{"compound": "chalcopyrite CuInSe2", "space_group": "I-42d", "method": "r2SCAN0", "unit-cell edge length a [angstrom]": 5.794, "c-axis length [angstrom]": 11.648, "experimental value": "a = 5.785, c = 11.57 Å (chalcopyrite, 298 K)"}
{"compound": "double perovskite Ba2MgWO6", "space_group": "Fm-3m", "method": "BLYP", "remark": "the highest of several", "Γ-point LO phonon wavenumber [cm⁻¹]": 651}
{"compound": "fluorite-type strontium chloride", "space_group": "#225", "method": "MACE-MPA-0 (a learned potential that was trained on PBE), at its own relaxed structure and not DFT's", "E_form [eV per atom]": -2.49, "experimental value": "formation enthalpy = -828.4 kJ/mol (298 K)"}
{"compound": "perovskite rubidium cobalt fluoride", "method": "r2SCAN+rVV10", "E_coh [eV per atom]": 4.34}
{"compound": "zinc arsenide (Zn₃As₂)", "space_group": "#137", "method": "HSE06+D3", "theoretical Eg (direct) [eV]": 0.61, "experimental value": "Zn3As2 (I41/acd): band gap = 1.0 eV"}
{"compound": "monoclinic thallium gallium diselenide", "method": "RPBE", "remark": "it relaxed far from the starting structure", "theoretical VBM–CBM gap [eV]": 1.76, "experimental value": "band gap = 1.95 eV (monoclinic, indirect)"}
{"compound": "copper (Cu)", "method": "optB88-vdW", "cell volume per atom [Å3/atom]": 11.9, "experimental value": "volume = 11.58 Å³/atom (diffraction)"}
{"compound": "K2SO4", "space_group": "Pnma", "method": "PBE+D3", "remark": "the highest polar mode's", "zone-center TO phonon frequency [cm⁻¹]": 1119}
{"compound": "rock-salt BaO", "space_group": "Fm-3m", "method": "DFT (r2SCAN)", "G_iso [GPa]": 37.3, "E_iso [GPa]": 96.1, "Poisson's ratio (polycrystalline average)": 0.289, "single-crystal elastic constant C11 [GPa]": 132, "single-crystal elastic constant C12 [GPa]": 48.0, "single-crystal elastic constant C13 [GPa]": 48.0, "experimental value": "shear modulus = 36.7 GPa, Poisson's ratio = 0.287 (rock salt, 296 K, adiabatic, Hill average of single-crystal constants, ultrasonic pulse), C11 = 125.7 GPa (single crystal, 293 K, ultrasonic), C12 = 48.1 GPa (single crystal, 293 K, ultrasonic)"}
{"compound": "LaAl intermetallic", "space_group": "#63", "method": "optB86b-vdW", "cell volume per atom [Å3/atom]": 26.0}
{"compound": "SrBi₂O₆ (strontium bismuth oxide)", "space_group": "#162", "method": "PBE0", "theoretical VBM–CBM gap [eV]": 3.65, "experimental value": "optical gap = 1.93 eV (diffuse reflectance)"}
{"compound": "monazite-type lead chromate", "method": "DFT (r2SCAN)", "bulk elastic modulus [GPa]": 49, "experimental value": "bulk modulus = 57 GPa (powder, 295 K, X-ray diffraction in a diamond cell)"}
{"compound": "ZnCr2O4", "space_group": "Fd-3m", "method": "hybrid DFT (HSE06)", "bulk elastic modulus [GPa]": 200, "experimental value": "bulk modulus = 183.1 GPa (spinel)"}
{"compound": "tellurium tetrachloride (TeCl₄)", "space_group": "#15", "method": "LAK", "theoretical Eg (direct) [eV]": 3.41}
{"compound": "LaNiO₂ (lanthanum nickel oxide)", "space_group": "#123", "method": "DFT (PBE)", "local spin moment on Ni [μ_B]": 0.68}
{"compound": "gadolinium manganite (GdMnO₃)", "space_group": "#62", "method": "DFT-LDA", "cell volume per atom [Å3/atom]": 10.5, "experimental value": "volume = 11.59 Å³/atom (diffraction)"}
{"compound": "manganese tungstate (MnWO₄)", "space_group": "#13", "method": "BLYP", "optical dielectric constant": 7.36, "experimental value": "electronic permittivity = 5.48 (monoclinic wolframite-type, single crystal, along b, 10 K, polarized infrared reflectivity)"}
{"compound": "chromium monoboride (CrB)", "space_group": "#63", "method": "r2SCAN+D4", "unit-cell edge length a [angstrom]": 2.895, "lattice parameter b [angstrom]": 7.786, "c-axis length [angstrom]": 2.903, "experimental value": "a = 2.967, b = 7.853, c = 2.927 Å (polycrystal, X-ray diffraction, on the paper's own axes)"}
{"compound": "BiCdO₂Cl", "space_group": "#11", "method": "revPBE", "remark": "it relaxed far from the starting structure", "unit-cell edge length a [angstrom]": 6.766, "lattice parameter b [angstrom]": 4.302, "c-axis length [angstrom]": 7.736, "interaxial angle β [°]": 90.11, "experimental value": "a = 7.588, b = 4.14, c = 6.059 Å (293 K, powder X-ray diffraction, on the paper's own axes)"}
{"compound": "strontium magnesium fluoride (SrMgF₄)", "space_group": "#4", "method": "r2SCAN+D4", "unit-cell edge length a [angstrom]": 7.448, "lattice parameter b [angstrom]": 16.865, "c-axis length [angstrom]": 7.786, "interaxial angle β [°]": 105.01}
{"compound": "hexagonal chromium monohydride", "space_group": "#194", "method": "PBE+U", "remark": "in its own antiferromagnetic order", "net magnetization [Bohr magnetons per atom]": 0.00}
{"compound": "beta-alumina (NaAl₁₁O₁₇)", "method": "AM05", "single-crystal elastic constant C33 [GPa]": 259, "single-crystal elastic constant C44 [GPa]": 40.4, "single-crystal elastic constant C66 [GPa]": 97.7, "experimental value": "C33 = 230 GPa (beta alumina, single crystal, optical interferometry), C44 = 45 GPa (beta alumina, single crystal, optical interferometry), C66 = 108 GPa (beta alumina, single crystal, optical interferometry)"}
{"compound": "PbVO3Cl", "space_group": "Pnma", "system": "on the r2SCAN+rVV10 structure", "method": "PBEsol-1/2", "theoretical Eg (direct) [eV]": 3.16, "experimental value": "band gap = 2.25 eV (powder, diffuse reflectance)"}
{"compound": "Yb", "space_group": "Fm-3m", "method": "MS2", "longitudinal wave velocity vl [km s⁻¹]": 2.06, "shear wave velocity [km s⁻¹]": 1.11, "ΘD [K]": 98.9, "experimental value": "Yb (fcc, Fm-3m): longitudinal speed of sound = 1.82 km/s; Yb (α, P63/mmc): Debye temperature = 117.6 K (calorimetric, value at 0 K)"}
{"compound": "tetragonal trinickel phosphide", "method": "r2SCAN0", "E_form [eV per atom]": -0.41, "experimental value": "formation enthalpy = -220.1 kJ/mol (tetragonal, 298 K)"}
{"compound": "α-alumina", "system": "on the r2SCAN structure", "method": "G0W0@PBE", "theoretical VBM–CBM gap [eV]": 9.19, "experimental value": "band gap = 9.0 eV (sapphire)"}
{"compound": "K₃SmGa₃B₁₂S₁₂I", "space_group": "#182", "method": "DFT (PBEsol)", "E_form [eV per atom]": -0.82}
{"compound": "rock-salt lithium chloride", "space_group": "#225", "system": "on the r2SCAN structure", "method": "G0W0@HSE06", "theoretical VBM–CBM gap [eV]": 9.71, "experimental value": "band gap = 9.4 eV (rock salt, mostly low-temperature values)"}
{"compound": "gallium phosphide (GaP)", "method": "hybrid DFT (HSE06)", "bulk elastic modulus [GPa]": 87, "experimental value": "bulk modulus = 88 GPa (zincblende)"}
{"compound": "RbAg₂SbS₄", "space_group": "#154", "method": "DFT-LDA", "E_form [eV per atom]": -0.39}
{"compound": "santarosaite (copper metaborate)", "method": "DFT-LDA", "remark": "in its own antiferromagnetic order", "net magnetization [Bohr magnetons per atom]": 0.00}
{"compound": "cubic CoSe2", "space_group": "Pa-3", "method": "vdW-DF3-opt2", "longitudinal wave velocity vl [km s⁻¹]": 5.21, "shear wave velocity [km s⁻¹]": 3.13, "ΘD [K]": 406, "experimental value": "Debye temperature = 345 K (calorimetric, low-temperature specific heat)"}